Computed values

With PBEsol, we obtain for In12NiCo (I4/mmm) an atomic volume of 22.6 A^3/atom. In the lab, Tl3Ca (Pm-3m) shows a volume of 27.54 Å³/atom (diffraction). With r2SCAN, we obtain for Tl3Ca (Pm-3m) an atomic volume of 28.1 A^3/atom. Measurements on KTe (P63/mmc) find a volume of 42.70 Å³/atom (diffraction). With HSE06, we obtain for KTe (P63/mmc) an atomic volume of 42.8 A^3/atom. With EAM (force field), we obtain for Ti3Ni2AgAl15 (Cm) (remark: doubtful: it relaxed to a cell whose proportions differ from the given one's by over 8%) an atomic volume of 16.4 A^3/atom. Calculations on Al2Pd5La (I4/mmm) with PBEsol yield an atomic volume of 16.1 A^3/atom. With PBEsol, we obtain for HfCo6Ga5 (Cmmm) an atomic volume of 12.1 A^3/atom. Calculations on Al2Pt3 (P63/mmc) with PET-OMat-S (machine-learned potential) yield an atomic volume of 16.9 A^3/atom. With PET-OMat-S (machine-learned potential), we obtain for Ni2CoVSi5 (Imm2) an atomic volume of 13.2 A^3/atom.